Simulation summary

Formula  Symmetry  Case  Method  Result  experimental value
Sc3ZnGa2  P-3m1  (01-14) face  DFT (r2SCAN)  workfunction 3.98 eV  -
CoAs  Pnma  -  DFT (r2SCAN)  K_0 162 GPa  bulk modulus 123 GPa (MnP-type orthorhombic, high-pressure diffraction)
NiV2S4  P-3m1  -  r2SCAN+rVV10  exfoliation energy per unit area 27.1 meV/Å^2; exfoliation energy E_exf (dispersion term omitted) 5.4 meV/Å^2  -
Sc3Ir4Al  Pmmm  -  DFT (r2SCAN)  K_0 194 GPa  -
HoAgTe2  P-421m  (001) surface  the study of adsorption in HSE06+D4 (starting from r2SCAN's structures)  E_ads of CO (HSE06+D4) -0.61 eV  -
SrTa2Sb2O9  Fmm2  -  DFT (r2SCAN)  modulus of rigidity 66 GPa; modulus of elasticity 161 GPa  -
epsilon-Cu3Sb  Pmmn  (001) face  DFT (PBEsol)  surface energy per unit area 0.48 J/m2  -
Sc5ZrN4  Cm  -  DFT (r2SCAN)  mean atomic volume 14.1 Å³ per atom  -
PdGe64  R-3m  P interstitial defect (P_i)  DFT (r2SCAN)  partial atomic volume of a single added P atom 22.6 Å³; change in the cell's net magnetic moment due to a single phosphorus interstitial 0.00 μ_B  -
Mn3V2Si3O12 garnet  -  -  r2SCAN+U  density 4.34 g/cm³; energy relative to competing phases 14 meV per atom  -
Sn5Te6  C2/m  -  DFT (r2SCAN)  ΔH_f -0.23 eV atom⁻¹  -
MnCo6Al5  Cmmm  -  DFT (r2SCAN)  K_0 179 GPa  -